Simulation summary

| compound | symmetry | case | experiment | functional | remark | result |
|---|---|---|---|---|---|---|
| ZnLi2GeS2Se2 | No. 5 | - | - | LDA | - | volume per atom 20 Å³ per atom |
| Ca2AgIn | P4/mmm | - | - | LAK | doubtful: it includes the strain energy of another functional's geometry | formation energy per atom -0.4 eV atom⁻¹ |
| Li2Sr2PSb | P-6m2 | on the lattice of Li2Sr2PAs | - | DD-r²SCANH | - | calculated minimum direct energy gap 1.856 eV |
| LaSrPSe | No. 160 | - | - | PBEsol | - | volume per atom 28 Å³ per atom |
| AlLuIn2S6 | No. 146 | with the lattice vectors of Y2LuAlS6 | - | r²SCAN | - | min. optical phonon freq. at Γ (imag. as negative) 69.38 cm⁻¹; one-third of the trace of the high-frequency dielectric tensor 7.141; zero-frequency electronic refractive index (directional average) 2.672 |
| Pt2VS5Se | No. 156 | - | - | LAK | - | density of states within about 0.2 eV of the Fermi energy 0.179 states/eV per atom; spin polarisation of the electronic states near the Fermi level 77.79 %; largest atomic spin magnetic moment 1.370 μ_B |
| CoNb2 | No. 140 | - | - | HSE06 | - | formation energy per atom 0.0 eV atom⁻¹ |
| Zn2CdBeTe4 | No. 115 | - | - | PBE0 | - | calculated band gap Eg 3.0 eV |
| Al2ZnTa | No. 119 | - | - | HISS | - | compression modulus 140 GPa |
| ZnO | - | +2% [11-20] uniaxial strain | unstrained ZnO (wurtzite, P63mc): band gap = 3.38 eV | HSE06 | - | calculated minimum direct energy gap 2.481 eV; energy relative to the unstrained structure 1.916 meV atom⁻¹; σ (uniaxial, tension positive) 2.583 GPa |
| YNaK2I6 | No. 146 | - | - | evGW0@PBEsol | - | calculated minimum direct energy gap 6.030 eV |
| K2SiH6 | No. 225 | - | - | HSE06 | - | calculated band gap Eg 3.1 eV |
| La2RbCsO4 | No. 187 | (0001) in-plane biaxial strain of -1.5% | - | r²SCAN+D3(BJ) | - | total (electronic + ionic) dielectric constant 17 |
| CsSiO6I | No. 149 | - | - | PBE0+SOC | - | compression modulus 67 GPa |
| CdPbSe2 | No. 166 | uniaxially strained by +2% along [0001], zero transverse strain | - | PET-MAD-S 1.6 (machine-learned potential) | - | energy relative to the unstrained structure 2.734 meV atom⁻¹; σ (uniaxial, tension positive) 1.662 GPa |
| InGaAlAs3 | Imm2 | - | - | r²SCAN | - | volume per atom 25 Å³ per atom |
| NiIrW2 | No. 47 | - | - | optPBE-vdW | - | volume per atom 15 Å³ per atom |
| Cd2MgSe3 | No. 36 | (001) in-plane biaxial strain of +1% | - | PBEsol | without LO-TO splitting | highest phonon wavenumber at q = 0 (without LO–TO splitting) 270 cm⁻¹ |
| CdMgS2 | No. 141 | - | - | N12-SX | - | volume per atom 19 Å³ per atom |
| SrCdAsI | R-3m | - | - | r²SCAN+D3(BJ) | - | effective mass of electrons 0.16 m₀ |
| Au2Y2S3O | No. 6 | - | - | OFR2 | doubtful: it includes the strain energy of another functional's geometry | formation energy per atom -1.6 eV atom⁻¹ |
| AlCuAg | No. 107 | - | - | r²SCAN | doubtful: it relaxed to a cell whose proportions differ from the given one's by over 8% | formation energy per atom -0.1 eV atom⁻¹ |
| Sn2OH2 | No. 12 | with the lattice vectors of Sn2OF2 | - | r²SCAN+rVV10 | without LO-TO splitting | highest phonon wavenumber at q = 0 (without LO–TO splitting) 1315 cm⁻¹ |
| MnO | Cmc21 | -2% biaxial strain in the (001) plane | - | vdW-DF-cx | - | magnetic moment 0.0 μB/atom |
| CuPtTe4 | No. 10 | - | - | r²SCAN+D3(BJ)-ATM | - | density of states within about 0.4 eV of the Fermi energy 0.484 states/eV per atom |
| Y6Pd2LiHg3 | I4mm | - | - | HISS | - | volume per atom 24 Å³ per atom |
| MgGeP2O8 | No. 12 | +1% [001] uniaxial strain | - | SevenNet-0+D3(BJ) (machine-learned potential) | - | volume per atom 11 Å³ per atom |
| CoIrMnGe | No. 216 | at p = 9 GPa | - | HSE06 | - | density of states within about 0.2 eV of the Fermi energy 0.213 states/eV per atom; spin polarisation of the electronic states near the Fermi level 55.65 %; largest atomic spin magnetic moment 3.786 μ_B |
| AuCa2 | No. 64 | - | - | HSE06 | - | volume per atom 35 Å³ per atom |
| Hg4ZnSe4Te | No. 119 | - | - | Stillinger-Weber (force field) | without LO-TO splitting | highest phonon wavenumber at q = 0 (without LO–TO splitting) 299 cm⁻¹ |
| RhTi3 | No. 223 | - | - | r²SCAN | - | volume per atom 16 Å³ per atom |
| Ga2Se2Te | No. 109 | - | volume = 28.26 Å³/atom (diffraction) | TPSS | - | volume per atom 30 Å³ per atom |